Simulation summary

Task: estimate the MACE-MPA-0 (machine-learned potential) result for aluminum niobate [P2$_1$/c, monoclinic].
Answer: average volume per atom 9.7 A^3/atom

Q: What does PET-OMat-S (machine-learned potential) give for the indium gallium aluminum nitride In$_2$GaAl$_3$N$_6$ [Cm, monoclinic] (-2.25% biaxial strain in the (001) plane)?
A: The average volume per atom is 12.1 A^3/atom.

In experiments on BiOBr (P4/nmm), the volume is 20.64 Å³/atom (diffraction).
Q: What does PET-OMat-S+D3(BJ) (machine-learned potential) give for PbFCl-type bismuth oxybromide?
A: The average volume per atom is 20.7 A^3/atom.

Task: estimate the PET-OMAD-S (machine-learned potential) result for Ta2GeC [Immm].
Answer: average volume per atom 14.6 A^3/atom

Q: What does DFT (PBE) give for Hg4S2SeTe [Pmmm]?
A: The average volume per atom is 24.4 A^3/atom.

Task: estimate the DFT (LDA) result for NiSbTe$_4$ [P2/m, monoclinic] (-1.6% uniaxial strain along [100]).
Answer: average volume per atom 25.9 A^3/atom

Q: What does DFT (LDA) give for ordered Hf$_{0.5}$Zr$_{0.5}$S$_2$ [I$\bar{4}$m2, tetragonal]?
A: The average volume per atom is 21.9 A^3/atom.

Task: estimate the PBE+D3(BJ) result for Hf2ZrSe6 [P-3m1] (-3% biaxial strain in the (0001) plane).
Answer: average volume per atom 23.1 A^3/atom

Q: What does DFT (PBEsol) give for Ba$_2$Cl$_3$Hf$_2$P$_3$ [P$\bar{6}$m2, hexagonal] (-3% biaxial strain in the (0001) plane)?
A: The average volume per atom is 22.7 A^3/atom.

Q: What does DFT (PBEsol) give for the indium lithium fluoride In$_4$LiF$_5$ [R$\bar{3}$m, rhombohedral]?
A: The average volume per atom is 15.1 A^3/atom.

Task: estimate the MACE-MPA-0+D3(BJ) (machine-learned potential) result for Al$_4$SSe$_2$Te [P3m1, trigonal].
Answer: average volume per atom 25.0 A^3/atom

Q: What does rVV10 give for Al$_2$B$_4$N$_5$P [Cm, monoclinic] (at 0.5 GPa)?
A: The average volume per atom is 12.2 A^3/atom.

Q: What does MACE-MPA-0 (machine-learned potential) give for the Rh-Co-Pt compound RhCo$_3$Pt [R3m, rhombohedral] (+0.8% biaxial strain in the (0001) plane)?
A: The average volume per atom is 13.1 A^3/atom.

Task: estimate the DFT (PBEsol) result for the Pd-Fe compound PdFe [P$\bar{6}$m2, hexagonal].
Answer: average volume per atom 13.2 A^3/atom

In the lab, NaO2Sc (R-3m) shows a volume of 11.77 Å³/atom (diffraction).
Task: estimate the PBE+U result for O3-NaO$_2$Sc.
Answer: average volume per atom 12.0 A^3/atom

In the lab, LaH2 (Fm-3m) shows a volume of 15.00 Å³/atom (diffraction).
Q: What does DFT (PBE) give for fluorite-type lanthanum dihydride [Fm$\bar{3}$m, cubic]?
A: The average volume per atom is 15.1 A^3/atom.

Task: estimate the DFT (r2SCAN) result for zinc-blende hafnium carbide [F$\bar{4}$3m, cubic].
Answer: average volume per atom 15.8 A^3/atom

Q: What does PET-MAD-S 1.6 (machine-learned potential) give for the W-Rh compound WRh [P4/mmm, tetragonal]?
A: The average volume per atom is 14.6 A^3/atom.

Q: What does DFT (r2SCAN) give for the scandium yttrium nitride Sc$_4$YN$_5$ [I4/mmm, tetragonal]?
A: The average volume per atom is 12.1 A^3/atom.

Task: estimate the DFT (PBEsol) result for the barium lead titanium oxide BaPbTi$_2$O$_6$ [I4mm, tetragonal] (+1% biaxial strain in the (110) plane) (remark: doubtful: it relaxed to a cell whose proportions differ from the given one's by over 8%).
Answer: average volume per atom 13.0 A^3/atom

Q: What does MACE-MPA-0 (machine-learned potential) give for the aluminum tantalum sulfide AlTaS$_4$ [Cmmm, orthorhombic]?
A: The average volume per atom is 20.7 A^3/atom.

Q: What does MACE-MPA-0 (machine-learned potential) give for ordered Cd$_{0.2}$Hg$_{0.8}$S [I$\bar{4}$m2, tetragonal]?
A: The average volume per atom is 27.0 A^3/atom.

Q: What does PBE+D3(BJ) give for ordered SnS$_{1.5}$Se$_{0.5}$ [Cm, monoclinic] (at 6 GPa)?
A: The average volume per atom is 20.6 A^3/atom.

Task: estimate the DFT (PBE) result for Pb2TiSnO6 [I4mm] (at 1.5 GPa).
Answer: average volume per atom 14.5 A^3/atom